First-principles data

Compound & Symmetry & Case & Theory & Remark & Result & experimental value \\
\hline
Hg$_2$S$_2$SnTe & Imm2 & - & AM05 & - & near-Fermi-level density of states (DOS, window half-width ≈ 0.2 eV) 0.299 states/eV per atom & - \\
Al$_2$AsP & P3m1 & under biaxial strain of +1.5% in the (0001) plane, other dimensions fixed & PBEsol & without LO-TO splitting & highest Γ-point phonon frequency 446 cm⁻¹ & - \\
Cl$_2$KPPb$_2$ & P-6m2 & under an applied pressure of 2 GPa & HSE06@PBE & - & theoretical direct band gap 1.019 eV & - \\
Cd3RhCrO6 & R-3c & - & PBE+U & - & total magnetic moment per atom 0.0 μ_B/atom & - \\
GaIn$_3$Se$_4$ & Cm & +3.6% strain applied along the [010] axis & r2SCAN+D3(BJ)-ATM & - & theoretical band-gap energy 0.6 eV & - \\
F$_4$PbSn & C222$_1$ & (010) plane strained biaxially by +1% & PBEsol & - & E$_{strain}$ 0.793 meV atom⁻¹; mean in-plane stress σ$_∥$ (positive = tensile) 0.865 GPa & - \\
cubic O$_3$SrTi & Pm-3m & (001) plane strained biaxially by -2% & rigid-ion Morse (force field) & - & volume 12 Å³ per atom & unstrained O3SrTi (Pm-3m): volume = 11.85 Å³/atom (diffraction) \\
BPO4 & I222 & - & PBE+D3(BJ) & - & volume 12 Å³ per atom & BPO4 (P3121): volume = 9.48 Å³/atom (diffraction) \\
MgO$_6$Zn$_5$ & P-3m1 & - & WC & - & theoretical direct band gap 1.535 eV & - \\
Ge$_3$IrLa & I4mm & (001) plane strained biaxially by +1% & PBEsol & - & near-Fermi-level density of states (DOS, window half-width ≈ 0.2 eV) 0.321 states/eV per atom; E$_{strain}$ 2.228 meV atom⁻¹; mean in-plane stress σ$_∥$ (positive = tensile) 1.839 GPa & - \\
HfO$_8$V$_2$Zr & P422 & - & PBEsol & - & near-Fermi-level density of states (DOS, window half-width ≈ 0.4 eV) 0.297 states/eV per atom; degree of spin polarisation around E$_F$ 96.66 %; highest spin magnetic moment among all atomic sites 0.950 μ_B & - \\
GdAgAl3 & I4mm & - & PBEsol & - & volume 19 Å³ per atom & - \\
AgO$_6$SbZr$_2$ & P4/mmm & - & SevenNet-0 (machine-learned potential) & without LO-TO splitting & highest Γ-point phonon frequency 734 cm⁻¹ & - \\
AlBN2 & P3m1 & -0.8% biaxial strain in the (0001) plane & PBE & - & volume 8 Å³ per atom & - \\
PdSnTh & F-43m & - & AM05 & - & min. optical phonon freq. at Γ (imag. as negative) 133.4 cm⁻¹ & - \\
Ca2HfRuO6 & C2/m & - & MACE-MPA-0 (machine-learned potential) & - & B$_0$ 166 GPa & - \\
InZn & C2/m & - & SCAN & - & near-Fermi-level density of states (DOS, window half-width ≈ 0.2 eV) 0.302 states/eV per atom & - \\
Ba3In2O6 & I4/mmm & -2.4% biaxial strain in the (100) plane & PBEsol & - & ρ 6.578 g/cm³; average nearest-neighbor distance 2.231 Å; longest Ba–neighbour distance in the first coordination sphere 2.755 Å; strain perpendicular to the (100) plane 2.593 % & - \\
Hf3Ni2Si3 & Cmcm & +1.6% biaxial strain in the (010) plane & r2SCAN & - & longest Ni–neighbour distance in the first coordination sphere 2.395 Å; strain perpendicular to the (010) plane -1.431 % & - \\
hcp Cu & P63/mmc & at 3 GPa & PBE & - & near-Fermi-level density of states (DOS, window half-width ≈ 0.2 eV) 0.330 states/eV per atom & - \\
As$_2$Br$_2$MnV & Pm & under an applied pressure of 1.5 GPa & r2SCAN & - & near-Fermi-level density of states (DOS, window half-width ≈ 0.2 eV) 0.271 states/eV per atom; degree of spin polarisation around E$_F$ 50.94 %; highest spin magnetic moment among all atomic sites 3.391 μ_B & - \\
Cd$_2$O$_6$SnTi & R3 & - & r2SCAN & - & volume 13 Å³ per atom & - \\
MnPSe$_3$ & C2/m & - & LDA+U & - & hole effective mass (harmonic mean over directions) 0.659 mₑ; highest spin magnetic moment among all atomic sites 4.392 μ_B & MnPSe3 (R-3): ordered moment = 4.74 μB (for Mn, 4.2 K, neutron powder diffraction) \\
Hf$_5$N$_6$Zr & P2/m & - & PET-MAD-S 1.6 (machine-learned potential) & - & modulus of rigidity (Hill average) 130.7 GPa; Hill Young's modulus E$_H$ 328.5 GPa; Poisson's ratio ν$_H$ in the Hill approximation 0.257; longitudinal sound velocity v$_l$ (polycrystalline) 5.629 km/s; transverse sound velocity v$_t$ of the polycrystalline aggregate 3.219 km/s; Debye temperature Θ$_D$ from the average sound velocity 468.8 K & - \\